{"compound": "HfMnAu4", "space_group": "#123", "system": "external pressure of 16 GPa", "method": "HSE12s", "net spin moment [Bohr magnetons per atom]": 0.74}
{"compound": "CsLaTe2", "space_group": "#160", "method": "PBEsol+D3(BJ)", "hole eff. mass (directional harmonic avg.) [m_0]": 0.573}
{"compound": "GeS", "space_group": "#156", "system": "+2% equibiaxial strain in (0001)", "method": "LDA", "remark": "doubtful: it relaxed to a cell whose proportions differ from the given one's by over 8%", "volume per atom [Å^3/atom]": 21.1, "experimental value": "unstrained GeS (Pnma): volume = 20.54 Å³/atom (diffraction)"}
{"compound": "CsKSbF6", "space_group": "P3m1", "method": "LDA", "volume per atom [Å^3/atom]": 16.1}
{"compound": "Zn3Al3Sb2AsSe3", "space_group": "Cm", "method": "r²SCAN", "CBM effective mass [m_0]": 0.14}
{"compound": "zinc blende BeS", "space_group": "#216", "system": "+2% [001] uniaxial strain, lateral dimensions fixed", "method": "HSE06+BSE", "binding energy of the first direct exciton [eV]": 0.339, "lowest bright exciton energy [eV]": 6.244, "n_BSE(589 nm)": 2.498}
{"compound": "TaCu3", "space_group": "#123", "method": "SG4", "computed electronic band gap [eV]": 0.00}
{"compound": "Ba3Zn2", "space_group": "#164", "method": "r²SCAN", "ρ(300 K) [μΩ·cm]": 135.1}
{"compound": "MgCdZnO3", "space_group": "#156", "system": "-0.5% equibiaxial strain in (0001)", "method": "GGA-PBEsol", "computed minimum direct band gap [eV]": 0.513}
{"compound": "ScAgCuZn", "space_group": "F-43m", "method": "RPA@r2SCAN", "formation energy [eV/atom]": -0.21}
{"compound": "Ga2BN2As", "space_group": "#44", "method": "rSCAN", "computed electronic band gap [eV]": 0.98}
{"compound": "SrCuN", "space_group": "P42/mmc", "system": "on the lattice of CaCuN", "method": "HSE06", "computed electronic band gap [eV]": 0.41}
{"compound": "ZnAlAsS", "space_group": "#160", "system": "+3% (10-10) biaxial strain, out-of-plane dimension fixed", "method": "GGA-PBEsol", "remark": "doubtful", "ε(0)": 11.6}
{"compound": "La2Ni8SiGe", "space_group": "#71", "method": "r2SCAN+rVV10", "DOS within ~0.4 eV of EF [states/eV per atom]": 0.598}
{"compound": "Cu2InGaO4", "space_group": "#10", "method": "r²SCAN", "minimum optical phonon frequency ω_min at the Γ point (imaginary modes negative) [cm⁻¹]": 57.32, "mean phonon thermal conductivity κph at a temperature of 300 K [W m⁻¹ K⁻¹]": 17.22, "directionally averaged lattice thermal conductivity at 300 K without isotope scattering [W m⁻¹ K⁻¹]": 17.50}
{"compound": "Sc2TiGaC", "space_group": "P4/mmm", "method": "GGA-PBEsol", "c33 [GPa]": 309.8, "c44 [GPa]": 91.08, "VRH Poisson's ratio": 0.184, "aggregate compressional wave velocity VP [km/s]": 7.523, "polycrystalline shear wave velocity [km/s]": 4.680, "θD^el [K]": 607.7}